First-principles data

According to DFT (r2SCAN), Na3MnO3 (P21/c) has a magnetic moment of 0.0 μB per atom.
At the GFN1-xTB (tight binding) level, Nb3ReS4Se4 (P3m1) (-1% (0001) biaxial strain) (remark: doubtful: it relaxed to a cell whose proportions differ from the given one's by over 8%) shows a volume of 17 Å³ per atom.
Experimentally, unstrained SnS2 (P-3m1) has a highest zone-centre phonon of 339 cm⁻¹ (single crystal, room-temperature far-infrared reflectivity). At the PBE+D3(BJ) level, 4H-stannic sulfide (P63mc) (+1.6% biaxial (0001) strain at constant perpendicular cell length) (remark: without LO-TO splitting) shows a highest zone-center phonon of 338 cm⁻¹.
According to RPBE, ZrTi3O8 (Cmmm) (under +3% shear between [100] and [010]) has a hole mass (harmonic mean over directions) of 3.129 m_e, an energy relative to the unstrained cell of 1.190 meV/atom and a shear stress of 1.192 GPa.